DFT results

When CoPd2Te2 (Ibam, no. 72) is calculated with r2SCAN, the average volume per atom is 18.4 Å³ per atom.
When LiMgSn (F-43m, no. 216) is calculated with r2SCAN, the average volume per atom is 24.9 Å³ per atom.
We ran r2SCAN on the (301) surface plane of Dy2InGe2 (P4/mbm, no. 127) and found that its surface energy γ is 0.97 J/m2.
We ran r2SCAN on the (013) surface plane of Sc3AsS (Pnma, no. 62) and found that its r2SCAN E_ads(H2O, molecular) is -1.22 eV.
When stannite-type silver zinc tin sulfide is calculated with r2SCAN, the average volume per atom is 22.9 Å³ per atom.
When the (010) surface of Cu2CdSnTe2S2 (Fmm2) is calculated with r2SCAN, the surface energy γ is 0.29 J/m2.
When Zr3Fe8Al (R3m) is calculated with r2SCAN, the largest atomic magnetic moment is 2.50 μB, the μ0M is 1.01 T, the magnitude of the spin polarization at the Fermi level is 11 % and the min(E_non-FM) − EFM is 27 meV per magnetic atom.
When AlHF2 (C2/c, no. 15) is calculated with r2SCAN+rVV10, the bulk modulus K is 47 GPa.
When Be as a dilute alloying solute in Mn3Co8Si5 (Pm-3m, no. 221) is calculated with r2SCAN, the E_sol(Be_Si) is -0.67 eV, the Si-site substitutional solution enthalpy of Be at solute saturation is 0.35 eV and the Be_Si defect relaxation volume ΔV_rel is -4.5 Å3.
We ran r2SCAN on the (100) surface plane of Cu2CdSnTe3S (Cm, no. 8) (remark: may be polar) and found that its surface energy γ is 0.38 J/m2.
We ran r2SCAN+rVV10 on CuInGeSe4 (I-4, no. 82) and found that its volumetric mass density is 5.35 g/cc, its formation energy with respect to competing phases is -4 meV atom⁻¹ and its E_coh is 3.53 eV/atom.
When Sr7MgRu8F48 (P1, no. 1) is calculated with r2SCAN, the Debye sound velocity is 2.19 km/s, the max. P-wave velocity VP over all directions is 4.49 km/s, the lowest elastic wave velocity along any direction is 1.59 km/s, the polycrystalline acoustic impedance is 16.3 MRayl and the Cahill–Watson–Pohl κL,min at T = 300 K is 0.71 W/mK.
We ran r2SCAN on Sr7Cu16CrO24 (Cm, no. 8) and found that its shear modulus μ is 49 GPa and its E is 126 GPa.
We ran RPBE on ZrHg3 (Pm-3m, no. 221) (remark: −1.46 eV on another face) and found that its adsorption energy of OH calculated with the RPBE functional is -1.17 eV.
In experiments on KLaO2 (R-3m), the volume is 18.49 Å³/atom (diffraction). When KLaO2 (R-3m, no. 166) is calculated with r2SCAN, the average volume per atom is 18.6 Å³ per atom.
We ran r2SCAN+rVV10 on AgC2O2 (P21/c, no. 14) and found that its calculated smallest direct gap is 1.73 eV.